Calculated properties

Q: What does BEEF-vdW give for Mn$_2$IrCo$_2$PdGa$_2$ in P4mm (remark: doubtful: it includes the strain energy of another functional's geometry)?
A: The energy relative to the P-4m2 ordering is 55.94 meV/atom.

Task: estimate the PET-MAD-S 1.6 (machine-learned potential) result for NbZn2Al in P4/mmm.
Answer: single-crystal elastic constant C44 105.3 GPa, VRH Poisson's ratio 0.256, longitudinal wave velocity of the polycrystalline aggregate 5.703 km s⁻¹, transverse sound velocity v$_t$ of the polycrystalline aggregate 3.266 km s⁻¹ and θ$_D$ from elastic constants 438.4 K

Task: estimate the PBEsol result for cooperite (platinum(II) sulfide) ((001) biaxial strain, ε = -0.75%).
Answer: min. optical phonon freq. at Γ (imag. as negative) 107.5 cm^-1

Task: estimate the r2SCAN result for Ca2TiS2Se2 in I4/mmm.
Answer: atomic volume 23 Å³/atom

Q: What does PET-OMAD-S (machine-learned potential) give for Nb$_3$GaC$_2$ in P6$_3$/mmc (remark: without LO-TO splitting)?
A: The highest optical phonon frequency at Γ is 629 cm^-1.

Task: estimate the PBEsol result for TiTaNiSi3 in Amm2.
Answer: atomic volume 14 Å³/atom

Q: What does r2SCAN give for CZTS in I-4?
A: The atomic volume is 20 Å³/atom.
Experimentally, it has a volume of 20.02 Å³/atom (293 K, diffraction).

Q: What does PET-OMat-S (machine-learned potential) give for Pd$_2$PSb$_2$Cl in P2$_1$?
A: The E$_f$ is -0.4 eV per atom.